DFT results

[PBEsol] Ba1 Cu1 Ga1 in No. 129 (remark: doubtful): cell volume per atom = 25.7 Å^3/atom
[PET-MAD-S 1.6 (machine-learned potential)] As1 V1 Zr1 in No. 69: cell volume per atom = 16.7 Å^3/atom
[PET-OMat-S (machine-learned potential)] As2 Ni1 Pd1 Zn2 in No. 115: cell volume per atom = 16.6 Å^3/atom
[HSE06] Bi2 Mg1 S6 in No. 12: computed smallest direct gap = 1.407 eV
[HSEsol] Cr1 Ni1 P1 in No. 189: DOS within ~0.4 eV of E_F = 0.179 states/eV per atom, spin polarisation near the Fermi level = 22.12 %, largest atomic spin magnetic moment = 3.244 Bohr magnetons
[HISS+SOC] Ge2 Lu1 Ru4 Si2 Y1 in No. 38: cell volume per atom = 16.6 Å^3/atom
[PBEsol] Al1 In1 O6 Y2 in No. 8 (remark: doubtful): reciprocal of the direction-averaged inverse hole effective mass = 2.425 mₑ
[HSE06] In2 Li2 Se3 Te1 in No. 5: computed smallest direct gap = 2.383 eV
[WC] Al1 C1 Si1 Y2 in No. 123: DOS within ~0.2 eV of E_F = 0.482 states/eV per atom
[HSE06] sodium hexafluorohafnate in No. 189: computed smallest direct gap = 9.860 eV
[WC] CaIr2SiGe in I4mm: cell volume per atom = 17.2 Å^3/atom
[PBEsol] S2 Se1 Y2 in No. 71: ΔH_f = -2.06 eV atom⁻¹
[r2SCAN] Ga2 S2 Te2 Zn1 in No. 5: wavenumber of the lowest-lying optical phonon at the Brillouin zone centre (negative if imaginary) = 68.61 cm^-1, one-third of the trace of the high-frequency dielectric tensor = 7.241, zero-frequency electronic refractive index (directional average) = 2.691
[rVV10] At2 Cl1 in No. 5 (remark: without LO-TO splitting): highest optical phonon frequency at Γ = 234 cm^-1
[HSE06+BSE] zincblende boron phosphide in No. 216: real part of the complex refractive index at 589 nm with excitonic effects = 3.223; vs lab value: refractive index = 2.98 (single crystal, Brewster angle at 778 nm)
[PBEsol] Ga3 Hf2 O3 Zr4 in No. 1: v_L (polycrystal) = 4.983 km/s, aggregate shear-wave velocity V_S = 2.365 km/s, θ_D from elastic constants = 318.5 K
[GFN1-xTB (tight binding)] ordered GaP₀.₆As₀.₄ in No. 44: θ_D from elastic constants = 333.7 K
[rSCAN] Ir1 Ru2 in No. 187 (remark: doubtful: it includes the strain energy of another functional's geometry): ΔH_f = -0.03 eV atom⁻¹
[vdW-DF-C09] Cu2 Hg1 Pb1 S4 in No. 121: DOS within ~0.2 eV of E_F = 0.296 states/eV per atom
[r2SCAN] Ba1 Br1 Se1 in No. 71: calculated density = 4.433 g/cm3, average nearest-neighbour interatomic distance = 2.992 angstrom, cell length a = 4.646 angstrom, b = 6.180 angstrom, lattice parameter c = 15.46 angstrom, mean first-shell distance ⟨R⟩ for the Se site = 2.404 angstrom
[PET-OMat-S (machine-learned potential)] Ni2In3 in P-3m1: cell volume per atom = 18.2 Å^3/atom; vs lab value: volume = 17.65 Å³/atom (diffraction)
[r2SCAN] MgSeF in C2/m: ΔH_f = -2.20 eV atom⁻¹
[LDA] ordered Ga₀.₅Al₀.₅P in No. 156, +1% strain applied along the [112̄0] axis: strain energy per atom = 0.803 meV per atom, uniaxial stress (tension positive) = 1.317 GPa
[HLE17] Cr1 F6 Y1 in No. 148, -4.5% biaxial strain in (0001), no Poisson relaxation: net spin moment = 0.38 μ_B/atom
[HSE06] Al1 Ga1 Mg1 O4 in No. 74: ΔH_f = -2.66 eV atom⁻¹
[PBEsol] Zr2CrN in R-3m: DOS within ~0.2 eV of E_F = 0.798 states/eV per atom, Fermi velocity averaged over the Fermi surface = 2.905 10⁵ m/s, spin polarisation near the Fermi level = -35.13 %, largest atomic spin magnetic moment = 1.792 Bohr magnetons
[HSE06] Co2 Ge1 Mn1 in No. 225, at 5 GPa: net spin moment = 1.32 μ_B/atom; vs lab value: Co2 Ge1 Mn1 (Fm-3m) at ambient pressure: saturation moment per atom = 1.272 μB (polycrystal, saturation magnetisation from M-H loops at 5 K)
[SG4] C1 Ti3 Zn1 in No. 221: DOS within ~0.2 eV of E_F = 0.616 states/eV per atom, Hill shear modulus = 116.2 GPa, VRH Young's modulus = 280.8 GPa, stiffness matrix element C11 = 366.7 GPa, stiffness matrix element C12 = 57.59 GPa, stiffness matrix element C44 = 95.82 GPa
[r2SCAN+rVV10] γ′-TiCo₃, (111) plane strained biaxially by -1.2% (remark: doubtful): DOS within ~0.2 eV of E_F = 0.826 states/eV per atom, Fermi velocity averaged over the Fermi surface = 2.833 10⁵ m/s, spin polarisation near the Fermi level = -91.76 %, largest atomic spin magnetic moment = 1.250 Bohr magnetons
[HSE12] MoPt4 in I4/m: computed E_gap = 0.00 eV
[PBEsol] Cu5 Ti1 in No. 65: ΔH_f = 0.01 eV atom⁻¹
[SevenNet-0 (machine-learned potential)] rhenium triboride in No. 166 (remark: doubtful: it relaxed to a cell whose proportions differ from the given one's by over 8%; without LO-TO splitting): highest optical phonon frequency at Γ = 1171 cm^-1